First-principles data

AM05 gives GaAl2P3 (P3m1, #156) (-1.6% axial strain in the [0001] direction) a volume per atom of 20 Å³ per atom.
r2SCAN predicts that Ba3Au2Zn2As4 (P-3m1, #164) (-1.5% axial strain in the [1-100] direction) has a lattice parameter a of 4.435 Å, a unit-cell parameter c of 16.71 Å, a density ρ of 7.142 g/cm^3, a mean nearest-neighbor separation of 2.775 Å, a minimum first-shell distance around As of 2.548 Å and a largest As–ligand distance in the first coordination shell of 2.673 Å.
PBEsol predicts that Ruddlesden-Popper Ba2SnO4 (+1.5% axial strain in the [100] direction) (remark: without LO-TO splitting) has a top zone-centre optical mode of 612 1/cm.
rVV10 gives V2S3Se (Pm, #6) a net magnetization of 0.2 μB per atom.
HSE06 predicts that TiSi2C3 (P3m1, #156) (same cell size and shape as TaSi2C3) has a calculated E_gap of 1.8 eV.
LDA predicts that RbPbSbCl6 (P312, #149) (remark: doubtful: it relaxed to a cell whose proportions differ from the given one's by over 8%) has a volume per atom of 32 Å³ per atom.
r2SCAN+rVV10 gives Ag2CuAl3 (Cmmm, #65) (same cell size and shape as Ru2CuAl3) a density of electronic states g(E) within roughly 0.2 eV on either side of the Fermi level of 0.253 states/eV per atom.
PBEsol gives GeSiCSn (P3m1, #156) (under 5 GPa) a density of electronic states g(E) within roughly 0.2 eV on either side of the Fermi level of 0.067 states/eV per atom.
PET-OMAD-S (machine-learned potential) predicts that zircon-type LuPO4 (I41/amd, #141) has a lattice thermal conductivity (κ_xx + κ_yy + κ_zz)/3 at 300 K of 5.338 W/m·K, a κ_L perpendicular to c at 300 K of 4.221 W/m·K, a lattice thermal conductivity parallel to c (300 K) of 7.572 W/m·K and an orientation-averaged phonon thermal conductivity at 300 K for isotopically pure material of 5.350 W/m·K. Experimentally, it has a thermal conductivity of 11.97 W/(m K) (polycrystal, 98% dense, 293 K, from thermal diffusivity and specific heat).
MS-B86bl gives CaVO2 (R-3m, #166) (remark: not the ground state) a net magnetization of 0.7 μB per atom.
r2SCAN+D4 gives MgZn2F6 (P-31m, #162) a volume per atom of 11 Å³ per atom.
AM05 predicts that KLuO2 (P63/mmc, #194) has a m_h* (harmonic average over directions) of 1.217 m₀.
rVV10 predicts that Ge4Te4SSe3 (Cm, #8) has a density of electronic states g(E) within roughly 0.4 eV on either side of the Fermi level of 0.435 states/eV per atom.
HSEsol predicts that ZrSe2 (R-3m, #166) (-0.75% (0001) biaxial strain) has a calculated direct band gap of 1.762 eV. In the lab, unstrained ZrSe2 (P-3m1) shows a smallest direct gap of 1.61 eV.
r2SCAN predicts that NbTaW2Si2 (Fmm2, #42) (same cell size and shape as HfTaW2Si2) (remark: without LO-TO splitting) has a top zone-centre optical mode of 449 1/cm.
PBEsol predicts that InAl4N5 (R-3m, #166) (-1.6% (0001) biaxial strain) has a volume per atom of 9 Å³ per atom.
r2SCAN+SOC predicts that BaCaIrGa (R3m) (remark: doubtful) has a mean carrier speed at the Fermi energy of 2.305 10⁵ m/s.
r2SCAN gives Mg4GeSe5 (I4/m) (+1.5% biaxial strain in the (001) plane, other dimensions held) an E_strain of 4.592 meV per atom and a half-trace of the in-plane stress tensor (compression negative) of 2.238 GPa.
r2SCAN gives NbWMo2 (P4/mmm, #123) a volume per atom of 16 Å³ per atom.
MACE-MPA-0 (machine-learned potential) gives Ag2BiGaS4 (I-4, #82) an enthalpy of formation of -0.3 eV per atom.
PBEsol gives RbLiBr2 (R-3m, #166) an enthalpy of formation of -1.7 eV per atom.
PBEsol gives Al3B2As5 (I-4m2, #119) a lowest ω_opt(Γ) (< 0 if imaginary) of 64.31 1/cm, a lattice thermal conductivity (κ_xx + κ_yy + κ_zz)/3 at 300 K of 29.68 W/m·K, a κ_L perpendicular to c at 300 K of 35.48 W/m·K and an orientation-averaged phonon thermal conductivity at 300 K for isotopically pure material of 30.32 W/m·K.
PBEsol predicts that Cd4Pb2Se5Te (P3m1) (at 0.5 GPa) has a volume per atom of 32 Å³ per atom.
HSE06 gives LuScAsTe (R3m, #160) a calculated E_gap of 0.0 eV.